DFT results

formula  space group  method  volume [Å³/atom]  experiment
nickel manganese fluoride NiMnF₄  P4̄2₁m, #113  HSE  12.2  -
intermetallic Ce₂Ni₃RuAl₂  P3m1, #156  r²SCAN  17.0  -
barium aluminum oxide Ba₃Al₄O₉  C2, #5  r²SCAN  16.4  -
K2AuI  Fm-3m  r2SCAN+rVV10  33.8  -
SbF5  P21  r2SCAN+U  16.4  -
NbSeCl₃  P2/c, #13  r2SCAN+D4  25.4  volume 25.03 Å³/atom (293 K, diffraction)
D022 TiAl₃  -  r²SCAN  15.7  -
francium titanium fluoride FrTi₂F₆  C2/c, #15  r2SCAN+U  17.1  -